DFT results

When In3Ni2Sr2 (C2/m, monoclinic) is calculated with r2SCAN, the absorption of a small sphere in water (400 to 700 nm) is 21 μm²/μm³ and the absorption of a small sphere in water (700 to 1350 nm) is 6.8 μm²/μm³.
We ran r2SCAN on MoPd3 (R-3m) and found that its nearest neighbours (Mo–Pd) is 2.73 Å and its nearest neighbours (Pd–Pd) is 2.77 Å.
When Al2IrSc (Cmcm, orthorhombic) is calculated with r2SCAN, the interband ε2 (0.5 eV) is 46, the interband ε2 (0.75 eV) is 36, the interband ε2 (1 eV) is 33, the interband ε2 (1.25 eV) is 27, the interband ε2 (1.5 eV) is 25 and the interband ε2 (2 eV) is 17.
We ran r2SCAN shifted to the HSE06 gap on NpFe4P12 (Im-3) and found that its direct absorption at 589 nm is 10 per μm and its efficiency of an ideal solar cell 0.5 μm thick by direct absorption is 17.5 %.
When Hf3Ir2Sc (Pmc21, orthorhombic) is calculated with r2SCAN, the interband ε2 (0.5 eV) is 47, the interband ε2 (0.75 eV) is 27, the interband ε2 (1 eV) is 22, the interband ε2 (1.25 eV) is 20, the interband ε2 (1.5 eV) is 18 and the interband ε2 (2 eV) is 18.
We ran r2SCAN on La6CoIr2Pd (R3) and found that its mean interband ε2 from 800 to 2500 nm is 34.
When β-LiSn (I41/amd) is calculated with r2SCAN, the volume is 21.1 Å³/atom. In experiments on LiSn (P2/m), the volume is 20.53 Å³/atom (diffraction).
We ran r2SCAN+rVV10 on RbInS2 (C2/c) and found that its nearest neighbours (In–S) is 2.46 Å and its nearest neighbours (Rb–S) is 3.31 Å.
We ran r2SCAN on Ag2Ga8Pd3 (P2/m, monoclinic) and found that its states at the Fermi level is 0.30 per eV per atom.
When HfO6SrTe (P-31c, trigonal) is calculated with r2SCAN, the field gradient Vzz (Sr) is -1.95 ×10²¹ V/m², the field gradient's asymmetry (Sr) is 0.00, the quadrupole coupling size (Sr) is 14.4 MHz, the highest NQR line (Sr) is 2.40 MHz, the field gradient Vzz (Hf) is 19.3 ×10²¹ V/m² and the field gradient's asymmetry (Hf) is 0.00.
We ran r2SCAN+rVV10 on Br7H18N6Ru2Zn (P21/m, monoclinic) and found that its field gradient Vzz (Zn) is 1.63 ×10²¹ V/m², its field gradient's asymmetry (Zn) is 0.39, its quadrupole coupling size (Zn) is 4.82 MHz and its highest NQR line (Zn) is 1.40 MHz.
When Mo2O6Sc (P21, monoclinic) is calculated with r2SCAN+U, the mean Bader charge (Sc) is 2.14 e, the mean Bader charge (Mo) is 2.54 e and the mean Bader charge (O) is -1.21 e.